First-principles data

| Compound | Space group | System | Method | Remark | E_vac − E_F [eV] | lab value |
|---|---|---|---|---|---|---|
| TiSi | - | (100)-oriented film, ~11 Å thick, outermost Ti replaced by Nb | GGA-PBE | - | 3.88 | - |
| TiRuSi | - | (001)-oriented film, ≈7-Å-thick layer with the outermost Si substituted by Pt, indices in the ordered crystal's lattice basis | GGA-PBEsol | - | 3.93 | - |
| FeSb2 | Pnnm | (001) surface, 6.2 Å film | r²SCAN | doubtful | 4.34 | - |
| HfPtSe2Te2 | - | sheet | GGA-PBE | doubtful | 4.29 | - |
| ZrC | - | (001)-oriented film, thickness ≈ 9 Å | GGA-PBE | - | 3.92 | - |
| monoclinic Ni₃Bi₄(001) | C2/m, No. 12 | 11.1 Å thick layer | LDA | - | 4.23 | - |
| orthorhombic Ni₂Cu₃(001) | Immm, No. 71 | 12.4 Å thick layer | optB88-vdW | doubtful: the run may have ended in a false, metastable or unconverged electronic or spin state | 5.05 | - |
| 3R-NbSe₂ | R3m, No. 160 | ultrathin sheet, 1L nanosheet | GGA-PBEsol | - | 5.58 | NbSe2 (P63/mmc): work function = 5.9 eV |
| rutile MoO₂(001) | P4₂/mnm, No. 136 | 7.9 Å thick layer | GGA-PBE | - | 4.13 | MoO2 (P21/c): work function = 5.9 eV (photoemission spectroscopy) |
| tetragonal Fe₂As(100) | P4/nmm, No. 129 | 5.5 Å thick layer | r2SCAN+rVV10 | - | 4.73 | - |
| tetragonal Ti₂ZrCN₂(110) | I4/mmm, No. 139 | 4.4 Å thick layer | r²SCAN | - | 2.57 | - |
| tetragonal InLiO(110) | P4/mmm, No. 123 | 8.6 Å thick layer | GGA-PBE | - | 3.93 | - |
| monoclinic Ca₆AuMg(100) | C2/m, No. 12 | 11.8 Å thick layer | GGA-PBEsol | - | 2.80 | - |
| hexagonal Mg₁₀CdPb(101̄0) | P6̄2m, No. 189 | 4.8 Å thick layer | LDA | - | 3.08 | - |
| monoclinic NbMoSe₄ | Cm, No. 8 | ultrathin sheet, 2-layer stack | LDA | - | 5.80 | - |
| fcc Ti(110) | - | 17.2 Å thick layer | r²SCAN | - | 3.29 | Ti (P63/mmc): work function = 4.33 eV (clean surface in vacuum) |